First-principles data

With LDA, we obtain for orthorhombic MgN2Si (010) (No. 33) (thickness t = 6.5 Å) a valence band maximum below the vacuum level of 5.52 eV. With r2SCAN, we obtain for a 2D slab of Hf4STe7 a valence band maximum below the vacuum level of 4.92 eV. With HSE06, we obtain for a 2D slab of S10Sn4Ti a valence band maximum below the vacuum level of 7.04 eV. Calculations on wurtzite GaSb (10-10) (thickness t = 11.2 Å) with LDA yield a valence band maximum below the vacuum level of 4.61 eV. As measured, GaSb (F-43m) has an ionisation energy of 4.71 eV (photothreshold). With r2SCAN, we obtain for the (010) surface of AgCuS (Cmcm) (13.4 Å film) a valence band maximum below the vacuum level of 4.92 eV. With PBEsol, we obtain for a 2D slab of Ge2Se7Sn2Te (remark: doubtful) a valence band maximum below the vacuum level of 5.54 eV. Calculations on a neutral P-on-As antisite (site 2 of 3) in a sheet of Si2AsP (36-atom cell) with PBE (remark: doubtful) yield a valence band maximum below the vacuum level of 5.74 eV. With PBE, we obtain for rocksalt SeSn (001) (thickness t = 6.0 Å) a valence band maximum below the vacuum level of 4.16 eV. Experiment gives SeSn (orthorhombic (GeS-type, Pnma)) an ionisation energy of 4.92 eV ((100) face, XPS secondary cut-off). With MS2, we obtain for AlAs3Ga2 (11-20) (No. 156) (thickness t = 8.1 Å) a valence band maximum below the vacuum level of 5.33 eV. With rev-vdW-DF2, we obtain for a sheet of scacchite (MnCl2) (R-3m) (1 layer) (remark: not the ground state) a valence band maximum below the vacuum level of 6.42 eV. Calculations on In2O6W (001) (No. 136) (thickness t = 4.8 Å) with HSE06 yield a valence band maximum below the vacuum level of 6.03 eV. With HSE06@PBE, we obtain for Al2As2GaP (100) (No. 119) (thickness t = 4.0 Å) a valence band maximum below the vacuum level of 5.94 eV. With r²SCAN+D3(BJ), we obtain for a sheet of P2Se3 (P21/c) (2 layers) a valence band maximum below the vacuum level of 5.52 eV. Calculations on fluorite CdF2 (110) (No. 225) (thickness t = 7.5 Å) with PBE yield a valence band maximum below the vacuum level of 7.17 eV. Experimentally, CdF2 (Fm-3m) has an ionisation energy of 11.7 eV (photoemission threshold, Ar-sputtered and annealed surface, UPS). Calculations on cinnabar CdTe (10-10) (thickness t = 9.1 Å) with PBE yield a valence band maximum below the vacuum level of 4.98 eV. Measurements on CdTe (phase not stated) find an ionisation energy of 5.78 eV (p-type, quoted as hole affinity). Calculations on zincblende CdSe (110) (No. 216) (thickness t = 6.5 Å) with LDA yield a valence band maximum below the vacuum level of 5.86 eV. As measured, CdSe (phase not stated) has an ionisation energy of 6.62 eV (single crystal, (110) face, 1x1 surface).